{"compound": "inverse Heusler Mn2RuSn", "space_group": "F-43m", "method": "GGA-PBEsol", "remark": "doubtful: the cells may be in different spin or electronic states, so their differences needn't come from the stated change", "net spin moment [μB/atom]": 1.52}
{"compound": "triclinic FeN4", "space_group": "P-1, no. 2", "system": "(001) plane strained biaxially by -1%", "method": "r²SCAN", "net spin moment [μB/atom]": 0.00}
{"compound": "Cr2Ni3Pt3", "space_group": "Fmmm", "method": "rev-vdW-DF2", "net spin moment [μB/atom]": 0.56}
{"compound": "Fe2Si", "space_group": "P-3m1", "system": "+1% biaxial strain in the (0001) plane", "method": "HISS", "net spin moment [μB/atom]": 1.69}
{"compound": "trigonal HfMn2Pt9", "space_group": "P-3m1, no. 164", "method": "r2SCAN+SOC", "net spin moment [μB/atom]": 0.77}
{"compound": "tetragonal Mn4Al3In", "space_group": "I4/mmm, no. 139", "method": "GGA-PBEsol", "net spin moment [μB/atom]": 1.19}
{"compound": "tetragonal Ti2Co3Al", "space_group": "P4/mmm, no. 123", "method": "MS-PBEl", "net spin moment [μB/atom]": 0.36}
{"compound": "tetragonal BaMn2Sb2O", "space_group": "P4/mmm, no. 123", "method": "LDA", "net spin moment [μB/atom]": 0.00}
{"compound": "tetragonal Ca2Mn3As2O2", "space_group": "I-4m2, no. 119", "method": "HISS", "net spin moment [μB/atom]": 0.55}
{"compound": "tetragonal RhCu", "space_group": "P4/mmm, no. 123", "method": "vdW-DF2", "net spin moment [μB/atom]": 0.37}
{"compound": "orthorhombic Y2Co2In", "space_group": "Immm, no. 71", "method": "PBEsol+SOC", "net spin moment [μB/atom]": 0.09}
{"compound": "rhombohedral GdNiO3", "space_group": "R-3c, no. 167", "method": "GGA-PBEsol", "net spin moment [μB/atom]": 1.46, "expt.": "GdNiO3 (Pnma): saturation moment per atom 1.5 μB (powder, in a saturating field, 2 K, magnetization to 14 T)"}
{"compound": "Fe2CoPd", "space_group": "Cmmm", "method": "PBEsol+SOC", "net spin moment [μB/atom]": 1.82}
{"compound": "cubic Nb3CrC4", "space_group": "Pm-3m, no. 221", "system": "(001) plane strained biaxially by -1%", "method": "MS1", "net spin moment [μB/atom]": 0.28}
{"compound": "tetragonal Ti2AuAg3", "space_group": "P4mm, no. 99", "system": "at the lattice parameters of Sc2AuAg3", "method": "HSEsol", "net spin moment [μB/atom]": 0.26}
{"compound": "L12 Fe3Al", "space_group": "Pm-3m", "method": "PBEsol+SOC", "net spin moment [μB/atom]": 1.72, "expt.": "Fe3Al (Fm-3m): saturation moment per atom 1.3 μB"}
{"compound": "cubic MnFe2Al", "space_group": "Fm-3m, no. 225", "system": "at the lattice parameters of MnFe2Ga", "method": "r²SCAN", "net spin moment [μB/atom]": 1.91, "expt.": "unstrained MnFe2Al (Fm-3m): saturation moment per atom 0.33 μB (spontaneous magnetisation)"}
{"compound": "MoIn2SbO8", "space_group": "Cmmm", "method": "HSE06", "remark": "not the ground state", "net spin moment [μB/atom]": 0.08}
{"compound": "monoclinic NiPSe3", "space_group": "C2/m, no. 12", "system": "(001) plane strained biaxially by +3.6%", "method": "LDA", "remark": "not the ground state", "net spin moment [μB/atom]": 0.23}
{"compound": "B2 NiMn", "space_group": "Pm-3m, no. 221", "system": "-1.6% [110] uniaxial strain", "method": "LDA", "net spin moment [μB/atom]": 2.15}
{"compound": "orthorhombic Mg3MnFe2Pt6", "space_group": "Cmmm, no. 65", "method": "HSE06", "remark": "not the ground state; doubtful: the run may have ended in a false, metastable or unconverged electronic or spin state", "net spin moment [μB/atom]": 1.03}
{"compound": "Co3CuN", "space_group": "Pm-3m", "method": "r²SCAN", "net spin moment [μB/atom]": 0.99}
{"compound": "CaNi4O8", "space_group": "R-3m", "system": "+0.5% biaxial strain in the (0001) plane", "method": "mBEEF", "net spin moment [μB/atom]": 0.15}
{"compound": "Pt6AuMn", "space_group": "Fm-3m", "method": "LDA", "remark": "not the ground state", "net spin moment [μB/atom]": 0.58}
{"compound": "rhombohedral NaReCl6", "space_group": "R-3, no. 148", "method": "GGA-PBEsol", "net spin moment [μB/atom]": 0.25}
{"compound": "orthorhombic CaCoOS", "space_group": "Cmc21, no. 36", "system": "shear strain of +1.5% between the [010] and [100] directions", "method": "HSE06", "net spin moment [μB/atom]": 0.00}
{"compound": "monoclinic MnIr3", "space_group": "P2/m, no. 10", "method": "LDA", "net spin moment [μB/atom]": 0.00}
{"compound": "tetragonal VPd2Ag", "space_group": "I4/mmm, no. 139", "system": "at the lattice parameters of VPd2Cu", "method": "GGA-PBEsol", "net spin moment [μB/atom]": 0.00}
{"compound": "trigonal Co7Al2", "space_group": "P-3m1, no. 164", "method": "OFR2", "net spin moment [μB/atom]": 1.11}
{"compound": "Ba2IrZnO6", "space_group": "Fm-3m", "system": "+1% biaxial strain in the (001) plane", "method": "r²SCAN", "remark": "not the ground state", "net spin moment [μB/atom]": 0.30}
{"compound": "monoclinic Ru2Co2Ni", "space_group": "P2/m, no. 10", "method": "HSEsol", "remark": "doubtful: the cell isn't fully relaxed", "net spin moment [μB/atom]": 1.29}
{"compound": "KMnS2", "space_group": "I-4m2", "method": "GGA-PBEsol", "remark": "not the ground state", "net spin moment [μB/atom]": 1.00}